Experiment gives unstrained ZrO2 (monoclinic, P21/c) a smallest direct gap of 5.3 eV (electron energy loss spectroscopy). With HSE06@PBE, we obtain for monoclinic ZrO2 (P21/c) (-1.5% biaxial strain in the (010) plane) a calculated minimum vertical band gap of 5.612 eV.

With optB88-vdW, we obtain for orthorhombic ordered FeS0.25Te0.75 (Pmm2) a mean density of states in a window of roughly ±0.2 eV centred on EF of 0.734 states/eV per atom, a spin polarisation near the Fermi level of -14.16 % and a largest local spin magnetic moment μ_spin of 1.980 Bohr magnetons.

With MACE-MPA-0 (machine-learned potential), we obtain for wurtzite BP (P6_3mc) (+1.5% uniaxial strain along [11-20]) an E_strain of 2.148 meV/atom and a stress along the uniaxial loading direction (positive for tension) of 3.852 GPa.

Calculations on cubic PtHg2 (Fm-3m) with r²SCAN yield a calculated electronic band gap of 0.0 eV.